At the HSE06 level, CHA-type SiO2 shows a calculated smallest valence-to-conduction band separation at the same k-point of 7.55 eV. Measurements on SiO2 (P42/mnm) find an optical gap of 8.75 eV (single crystal, 290 K, optical absorption threshold). At the HSEsol level, Be3Ga8GeSi2B2As16 (space group P-4, tetragonal) shows a calculated smallest valence-to-conduction band separation at the same k-point of 1.44 eV and a mass per unit volume of 5.10 g/cc. According to HSE06, CdIn3GeN5 (space group C222_1, orthorhombic) has a calculated smallest valence-to-conduction band separation at the same k-point of 0.89 eV and a calculated band gap with SOC of 0.87 eV. At the HSE06 level, Hf2ZrO3 (space group P-62m, hexagonal) shows a calculated smallest valence-to-conduction band separation at the same k-point of 0.41 eV. According to HSE06, Sr5Cd3Sb3F7 (space group P4/nmm) has a calculated smallest valence-to-conduction band separation at the same k-point of 1.67 eV and a calculated band gap with SOC of 1.45 eV. According to HSE06, TlGa3O6 (space group Pna2_1, orthorhombic) has a calculated smallest valence-to-conduction band separation at the same k-point of 2.74 eV and a calculated band gap with SOC of 2.74 eV. At the HSE06 level, CdAs2 (space group I4122) shows a calculated smallest valence-to-conduction band separation at the same k-point of 1.50 eV and a calculated band gap with SOC of 0.93 eV. Measurements on it find a band gap of 1.0 eV (tetragonal). At the r2SCAN level, CaCu2O4 (space group I4_1/a, tetragonal) shows a calculated smallest valence-to-conduction band separation at the same k-point of 0.99 eV. At the r2SCAN level, Cs2RbAgGe9 (space group P4, tetragonal) shows a calculated smallest valence-to-conduction band separation at the same k-point of 1.24 eV. At the HSE06 level, SrCu2SiS4 (space group P3121) shows a calculated smallest valence-to-conduction band separation at the same k-point of 3.30 eV and a calculated band gap with SOC of 3.29 eV. Experimentally, it has a band gap of 3.04 eV (powder, 295 K, diffuse reflectance). At the HSE06 level, ordered Mg0.5Zn0.5InNS (space group Pca2_1, orthorhombic) shows a calculated smallest valence-to-conduction band separation at the same k-point of 1.63 eV and a calculated band gap with SOC of 1.62 eV. At the HSE06 level, diamond-cubic Ge (space group Fd-3m) shows a calculated smallest valence-to-conduction band separation at the same k-point of 0.77 eV. According to HSE06, SrNiO3 (space group Pnma) has a calculated smallest valence-to-conduction band separation at the same k-point of 3.34 eV. According to HSE06, SrCuAlSi2S7 (space group P3_1, trigonal) has a calculated smallest valence-to-conduction band separation at the same k-point of 2.78 eV. At the r2SCAN+rVV10 level, LaOBr (space group P4/nmm) shows a calculated smallest valence-to-conduction band separation at the same k-point of 4.18 eV. In experiments on it, the optical gap is 5.35 eV (powder, diffuse reflectance edge). At the HSE06 level, SrGe2As2 (space group P4_2mc, tetragonal) shows a calculated smallest valence-to-conduction band separation at the same k-point of 0.78 eV. According to HSE06, BiMg9In15Sn7N32 (space group Cm, monoclinic) has a calculated smallest valence-to-conduction band separation at the same k-point of 1.45 eV and a calculated band gap with SOC of 1.44 eV. According to HSE06, In3ClF2 (space group P2_1/m, monoclinic) has a calculated smallest valence-to-conduction band separation at the same k-point of 1.33 eV and a calculated band gap with SOC of 0.23 eV. According to HSE06, Sr2Cd2SbAsF2 (space group R3m, rhombohedral) has a calculated smallest valence-to-conduction band separation at the same k-point of 0.81 eV and a calculated band gap with SOC of 0.58 eV. At the r2SCAN level, Ga2Ti2O7 (space group I4/m, tetragonal) shows a calculated smallest valence-to-conduction band separation at the same k-point of 2.56 eV. According to HSE06, Rb2K2Ge9 (space group I4mm, tetragonal) has a calculated smallest valence-to-conduction band separation at the same k-point of 1.67 eV. At the r2SCAN level, Ba(BF4)2 (space group Pnn2) shows a calculated smallest valence-to-conduction band separation at the same k-point of 8.80 eV. According to HSE06, Cd9O2S7 (space group P-4m2, tetragonal) has a calculated smallest valence-to-conduction band separation at the same k-point of 0.87 eV and a calculated band gap with SOC of 0.85 eV. At the HSE06 level, magnetoplumbite-type SrGa6Al6O19 shows a calculated smallest valence-to-conduction band separation at the same k-point of 4.96 eV and a calculated band gap with SOC of 4.96 eV.